V3RuN (Pm-3m)
functional: r2SCAN
electronic density of states near the Fermi level (within about 0.2 eV): 0.819 states/eV per atom
isotropically averaged Drude plasma energy: 4.492 eV
orientation-averaged ρλ product: 8.905 10⁻¹⁶ Ω m²

CaLaIrIn (Amm2)
functional: PET-MAD-S 1.6 (machine-learned potential)
incompressibility: 53 GPa

A-type Y2O3 (P-3m1), +3.6% shear strain between [0001] and [11-20]
functional: r2SCAN
static dielectric constant: 18.8
expt.: unstrained Y2O3 (Ia-3): static permittivity 15 (approximate value)

Ga4PAs2Sb (I-4)
functional: GFN1-xTB (tight binding)
lowest ω_opt(Γ) (< 0 if imaginary): 55.38 cm⁻¹

Be2Sn2P3As (C2)
functional: TPSSh
theoretical energy gap: 1.42 eV

Rb2AuCl (R-3m)
functional: PBEsol
electron effective mass: 0.42 m0

InGaAl2N4 (I-4), +3% biaxial strain in the (001) plane
functional: MS0
ΔE vs. the undeformed cell: 14.32 meV per atom
mean in-plane stress (negative in compression): 6.321 GPa

KNaLi2Be4P4 (C2/m)
functional: LC-ωPBE
isotropic shear modulus μ (Hill approximation): 44.86 GPa
isotropic Young's modulus in the Voigt–Reuss–Hill (VRH) scheme: 107.3 GPa
max. Γ phonon freq. (computed cell): 715.6 cm⁻¹
energy of mixing ΔE_mix (reference states: NaLiBe2P2 and KLiBe2P2, both in space group P-3m1): 13.67 meV per atom
ν (Hill average): 0.196
longitudinal wave speed c_L in a polycrystal: 7.648 km/s

CdMg3O4 (Cmmm)
functional: PBEsol
heat of formation: -2.32 eV/atom

rock-salt ZnS
functional: LDA
max. Γ phonon freq. (computed cell): 283.1 cm⁻¹

InAlP2 (P-4m2), -3% biaxial strain in the (100) plane
functional: HSE06
theoretical direct gap E_g,dir: 1.665 eV
expt.: Al0.5In0.5P (alloy, F-43m): smallest direct gap 2.69 eV (film, 5 K)

RbNbO3 (R3m), on the lattice of KNbO3
functional: HSE06+BSE
lowest direct exciton binding energy: 0.550 eV
energy of the lowest optically active exciton: 4.212 eV
refractive index at 589 nm including excitonic effects: 2.327